Simulation summary

rhombohedral InBNP (space group R3m), external pressure of 10 GPa
functional: WC
cell volume per atom: 12.9 Å3/atom

trigonal HfSeTe (space group P3m1), biaxially strained by +2% in the (0001) plane
functional: DFT (LDA)
cell volume per atom: 26.1 Å3/atom

monoclinic ordered Ba0.25Sr0.5Ca0.25Se (space group P2/m), -1% uniaxial deformation along [100]
functional: mBEEF
cell volume per atom: 31.6 Å3/atom

tetragonal BaLaMnO4 (space group I4mm)
functional: DFT-r2SCAN
cell volume per atom: 14.4 Å3/atom

monoclinic KAgZn3O4 (space group Cm)
functional: MACE-MPA-0 (machine-learned potential)
cell volume per atom: 14.3 Å3/atom

CrB-type ScSi (space group Cmcm), external pressure of 5 GPa
functional: r2SCAN-L
cell volume per atom: 17.2 Å3/atom

orthorhombic ZrTiN2O (space group Fmm2)
functional: DFT-PBEsol
remark: doubtful: it relaxed to a cell whose proportions differ from the given one's by over 8%
cell volume per atom: 15.7 Å3/atom

rhombohedral Ta2BeNb3 (space group R-3m)
functional: DFT-PBEsol
cell volume per atom: 16.5 Å3/atom

tetragonal LaVO4 (space group I41/a), external pressure of 1.5 GPa
functional: DFT-PBEsol
cell volume per atom: 13.0 Å3/atom
measured: LaVO4 (P21/c) at ambient pressure: volume 13.91 Å³/atom (diffraction)

CuAgCdSnS2Te2 (space group C2)
functional: rev-vdW-DF2
cell volume per atom: 28.0 Å3/atom

AgCuBi (space group C2/m)
functional: DFT-HSE06
cell volume per atom: 21.3 Å3/atom

monoclinic Al2BiSbTe4 (space group P2/m)
functional: TM
remark: doubtful: it relaxed to a cell whose proportions differ from the given one's by over 8%
cell volume per atom: 26.6 Å3/atom

monoclinic ordered BaO4I1.5Br0.5 (space group C2)
functional: DFT-r2SCAN
cell volume per atom: 21.0 Å3/atom

tetragonal HfCo2Al (space group I4/mmm)
functional: DFT-r2SCAN
cell volume per atom: 13.5 Å3/atom

delta-Pd2Al3 (space group P-3m1)
functional: DFT-HSE06
cell volume per atom: 15.9 Å3/atom

cubic Hf3Sb (space group Pm-3n)
functional: PET-MAD-S 1.6 (machine-learned potential)
cell volume per atom: 21.3 Å3/atom

tetragonal RbIn4I5 (space group I4/m), biaxially strained by +1.5% in the (001) plane
functional: DFT-r2SCAN
cell volume per atom: 45.3 Å3/atom

rhombohedral Ga4PBiSb2 (space group R3m)
functional: PET-MAD-S 1.6 (machine-learned potential)
cell volume per atom: 27.4 Å3/atom

ThSi2-type YSi2 (space group I41/amd)
functional: DFT-PBEsol
cell volume per atom: 18.7 Å3/atom
measured: YSi2 (P6/mmm): volume 17.53 Å³/atom (diffraction)

PdIn (space group Pm-3m), +0.8% uniaxial strain along [110]
functional: mBEEF
cell volume per atom: 17.3 Å3/atom

trigonal ordered Cd0.5Zn0.5Se0.25Te0.75 (space group P3m1)
functional: Stillinger-Weber (force field)
cell volume per atom: 29.4 Å3/atom

trigonal ordered Cd0.75Hg0.25S0.5Te0.5 (space group P3m1), +2% uniaxial deformation along [0001]
functional: AM05
cell volume per atom: 30.1 Å3/atom

pyrite-type MgO2, biaxially strained by -3% in the (001) plane
functional: DFT (LDA)
cell volume per atom: 8.7 Å3/atom

rhombohedral SnSi8C (space group R3m)
functional: GFN1-xTB (tight binding)
cell volume per atom: 20.5 Å3/atom

rhombohedral ordered Sn0.5Ge0.2Si0.3 (space group R3m), external pressure of 3 GPa
functional: rev-vdW-DF2
cell volume per atom: 27.4 Å3/atom

rhombohedral ZnAlSbS (space group R3m)
functional: DFT-r2SCAN
cell volume per atom: 24.7 Å3/atom

rhombohedral Mg2NF (space group R-3m)
functional: DFT-PBEsol
cell volume per atom: 11.1 Å3/atom
measured: Mg2NF (I41/amd): volume 11.00 Å³/atom (diffraction)

triclinic PdAu4Sn (space group P-1)
functional: DFT-r2SCAN
cell volume per atom: 17.8 Å3/atom

rhombohedral LuFeO3 (space group R-3c)
functional: PET-OMat-S (machine-learned potential)
cell volume per atom: 11.3 Å3/atom
measured: LuFeO3 (Pnma): volume 10.94 Å³/atom (diffraction)

TiMo2TaSi4 (space group Pmm2)
functional: vdW-DF2
cell volume per atom: 16.3 Å3/atom

double perovskite LiBa2ReO6
functional: MACE-MPA-0+D3(BJ) (machine-learned potential)
cell volume per atom: 13.6 Å3/atom

monoclinic BaSr5S2Se4 (space group Cm)
functional: DFT-PBEsol
cell volume per atom: 29.5 Å3/atom